Calculated properties

When La₆BiSbO₆ (#8) is calculated with MACE-MPA-0 (machine-learned potential), the average volume per atom is 22.4 Å³/atom. We ran PBEsol on NaScSSe (#160) and found that its average volume per atom is 21.0 Å³/atom. We ran r2SCAN+D3(BJ) on GaSb₃S₃Te₃ (#6) and found that its average volume per atom is 27.5 Å³/atom. When CaIn₂ (#166) is calculated with r2SCAN, the average volume per atom is 29.6 Å³/atom. We ran rev-vdW-DF2 on TiNbSe (P4/nmm) and found that its average volume per atom is 18.3 Å³/atom. When Ti₂N₂S (#164) is calculated with r2SCAN+D3(BJ), the average volume per atom is 11.9 Å³/atom. We ran HSE06 on LaCo2Ge2 (I4/mmm) and found that its average volume per atom is 16.8 Å³/atom. When unstrained MgMoO4 (C2/m) is measured, the volume is 13.23 Å³/atom (293 K, diffraction). We ran r2SCAN on beta-MgMoO₄ (-0.75% (001) biaxial strain) and found that its average volume per atom is 13.2 Å³/atom. When MnBAsO (Pmc21) is calculated with PBEsol, the average volume per atom is 13.2 Å³/atom. When ordered Hf₀.₅Zr₀.₅VN₂ (#160) is calculated with r2SCAN, the average volume per atom is 10.3 Å³/atom. We ran SevenNet-l3i5 (machine-learned potential) on Cu₂ZnGa₂S₅ (#8) (+1.2% (010) biaxial strain) and found that its average volume per atom is 19.6 Å³/atom. We ran r2SCAN on ordered Sc₀.₅Ga₀.₅Y₃N₄ (#156) and found that its average volume per atom is 16.1 Å³/atom. When AgPtAu₆ (#139) is calculated with EAM (force field), the average volume per atom is 16.6 Å³/atom. When Sc₄As₂Se₃ (#12) is calculated with PBEsol, the average volume per atom is 22.1 Å³/atom. We ran LDA on CsAlSe₂ (#71) (8 GPa) and found that its average volume per atom is 24.6 Å³/atom. When ScRh₄In₃ (#166) is calculated with PBEsol, the average volume per atom is 16.1 Å³/atom. We ran WC on B₂Al₄As₅P (#156) and found that its average volume per atom is 19.4 Å³/atom. We ran PET-OMat-S (machine-learned potential) on Co₆Al (#148) and found that its average volume per atom is 11.3 Å³/atom. When Co₄PdPt₃ (#8) is calculated with PBEsol, the average volume per atom is 12.9 Å³/atom. In the lab, I (Cmce) at ambient pressure shows a volume of 42.63 Å³/atom (diffraction). When I (#139) (4 GPa) is calculated with r2SCAN+D3(BJ), the average volume per atom is 33.0 Å³/atom. We ran PBEsol on NaBiSn₂O₆ (#123) and found that its average volume per atom is 13.1 Å³/atom. When Ru₄Cu (#71) (-2.4% (001) biaxial strain) is calculated with PBEsol, the average volume per atom is 12.7 Å³/atom. When AgGaTe2 (I-42d) is measured, the volume is 29.51 Å³/atom (diffraction). We ran vdW-DF3-opt2 on AgGaTe₂ (#115) and found that its average volume per atom is 30.9 Å³/atom. We ran r2SCAN on ordered Hf₁.₅Ti₀.₅CTe (#164) and found that its average volume per atom is 16.9 Å³/atom. We ran r2SCAN on Nb₂Ru (#164) and found that its average volume per atom is 16.4 Å³/atom. Experiment gives C4H5N3O2 (P1) at ambient pressure a volume of 9.69 Å³/atom (105 K, diffraction). We ran r2SCAN+D3(BJ) on C₄H₅N₃O₂ (#1) (3 GPa) and found that its average volume per atom is 8.1 Å³/atom. As measured, As (R-3m) has a volume of 21.30 Å³/atom (4 K, diffraction). When gray As (#166) is calculated with PBEsol+D3(BJ), the average volume per atom is 19.8 Å³/atom. When Ag₅Au₂ (#12) (-2% (100) biaxial strain) is calculated with PBEsol, the average volume per atom is 16.5 Å³/atom. When Ar (#229) (2 GPa) is calculated with r2SCAN+D3(BJ), the average volume per atom is 29.2 Å³/atom. We ran MACE-MPA-0 (machine-learned potential) on Ir₂Cu (#10) and found that its average volume per atom is 13.7 Å³/atom. In the lab, unstrained Ga (Cmcm) shows a volume of 18.68 Å³/atom (257 K, diffraction). We ran BEEF-vdW on Ga (#166) (-0.75% (0001) biaxial strain) and found that its average volume per atom is 23.3 Å³/atom. When ZrAu4 (I4/m) (-1% biaxial strain in the (001) plane) is calculated with r2SCAN+SOC, the average volume per atom is 17.8 Å³/atom.